First-principles data

Calculations on C5FeO5 (space group #15) (at 2 GPa) with r2SCAN+D3(BJ) yield a cell volume per atom of 13.3 Å³/atom. In the lab, C5FeO5 (C2/c) at ambient pressure shows a volume of 16.01 Å³/atom (diffraction).

Calculations on C10H14MgN4O8 (space group #2) (-1.5% biaxial strain in the (001) plane) with r2SCAN+D3(BJ) yield a cell volume per atom of 8.9 Å³/atom. Experiment gives unstrained C10H14MgN4O8 (P-1) a volume of 9.69 Å³/atom (293 K, diffraction).

With PET-OMat-S (machine-learned potential), we obtain for beta-CuCNS (space group #160) (-3% biaxial strain in the (10-10) plane) a cell volume per atom of 17.1 Å³/atom. Experimentally, unstrained CuCNS (Pbca) has a volume of 16.53 Å³/atom (diffraction).

With GGA-PBEsol, we obtain for Cs2CaCd2Te4 (space group #12) a cell volume per atom of 36.7 Å³/atom.

With r2SCAN+rVV10, we obtain for C18H12Cl4 (space group #2) a cell volume per atom of 11.6 Å³/atom.

With BEEF-vdW, we obtain for FeOCl (space group P2/c) a cell volume per atom of 17.4 Å³/atom. Measurements on FeOCl (Pmmn) find a volume of 16.47 Å³/atom (diffraction).

With GGA-PBEsol, we obtain for LiPAsN (space group I212121) a cell volume per atom of 14.2 Å³/atom.

With rev-vdW-DF2, we obtain for La2OIBr (space group #12) a cell volume per atom of 31.9 Å³/atom.

Calculations on In2GaAs3 (space group C2/m) (at 1 GPa) with PET-MAD-S 1.6 (machine-learned potential) yield a cell volume per atom of 22.1 Å³/atom.

With HISS, we obtain for Ru2PtAl3 (space group #65) a cell volume per atom of 13.2 Å³/atom.

With r2SCAN meta-GGA, we obtain for HfPdAgAl (space group #111) a cell volume per atom of 16.9 Å³/atom.

With GGA-PBEsol, we obtain for BaCuSb (space group #194) a cell volume per atom of 28.1 Å³/atom.

With r2SCAN meta-GGA, we obtain for YScIn2N4 (space group #119) a cell volume per atom of 12.9 Å³/atom.

Calculations on CuCo7 (space group #187) with GGA-PBEsol yield a cell volume per atom of 10.5 Å³/atom.

Calculations on MoRh6Ga (space group #123) (-1.2% uniaxial strain along [100]) with r2SCAN meta-GGA yield a cell volume per atom of 13.8 Å³/atom.

Calculations on Ti2Ta5 (space group #166) with GGA-PBEsol yield a cell volume per atom of 17.3 Å³/atom.

Calculations on Ti2Te3 (space group #148) (-3% biaxial strain in the (10-10) plane) with r2SCAN meta-GGA yield a cell volume per atom of 24.3 Å³/atom.

Calculations on BaPdSb2 (space group Cmcm) with HSE06 hybrid DFT yield a cell volume per atom of 28.1 Å³/atom.

With r2SCAN meta-GGA, we obtain for CrFe3Te4 (space group #215) (-3% biaxial strain in the (001) plane) (remark: doubtful) a cell volume per atom of 24.4 Å³/atom.

Calculations on ordered Pb2Cu2Te0.5S0.5Se2 (space group #2) (+1.2% biaxial strain in the (100) plane) with GGA-PBEsol yield a cell volume per atom of 22.7 Å³/atom.

With DFT-LDA, we obtain for TaNiAgAl (space group #216) a cell volume per atom of 14.5 Å³/atom.

Calculations on Zr2NbCo2 (space group #71) with r2SCAN meta-GGA yield a cell volume per atom of 16.8 Å³/atom.

With GGA-PBEsol, we obtain for CoNi4Ag3 (space group #99) (+3% biaxial strain in the (100) plane) a cell volume per atom of 13.0 Å³/atom.

With PET-MAD-S 1.6 (machine-learned potential), we obtain for Hf2Nb2Si3 (space group #12) a cell volume per atom of 17.7 Å³/atom.

Calculations on vacancy-ordered double perovskite Rb2PtCl6 (space group Fm-3m) (+0.5% biaxial strain in the (001) plane) with CHGNet 0.3.0 (machine-learned potential) yield a cell volume per atom of 29.3 Å³/atom. Experiment gives unstrained Rb2PtCl6 (Fm-3m) a volume of 26.81 Å³/atom (diffraction).

With PET-OMat-S (machine-learned potential), we obtain for ordered Si4Sn0.5Ge2.5C (space group #42) a cell volume per atom of 19.1 Å³/atom.

With PET-OMat-S (machine-learned potential), we obtain for Ga3N2Sb (space group #146) a cell volume per atom of 18.2 Å³/atom.

Calculations on WPd7Pt (space group #44) with r2SCAN meta-GGA yield a cell volume per atom of 15.0 Å³/atom.

With MACE-MPA-0 (machine-learned potential), we obtain for Fe3Co3Ni2 (space group P4mm) a cell volume per atom of 11.5 Å³/atom.

Calculations on ordered Pd2CuIn0.5Ga0.5 (space group #139) with PET-OMat-S (machine-learned potential) yield a cell volume per atom of 15.0 Å³/atom.

Calculations on In2Al4As3P3 (space group #156) (+0.75% biaxial strain in the (0001) plane) with PET-OMAD-S (machine-learned potential) yield a cell volume per atom of 23.5 Å³/atom.

Calculations on TiV4Mo (space group #216) with r2SCAN meta-GGA yield a cell volume per atom of 14.3 Å³/atom.